{"formula": "hexagonal indium(II) telluride", "sg": "P63/mmc", "lab value": "InTe (I4/mcm): bulk modulus = 28.7 GPa (high-pressure diffraction)", "xc": "LDA", "bulk modulus [GPa]": 24}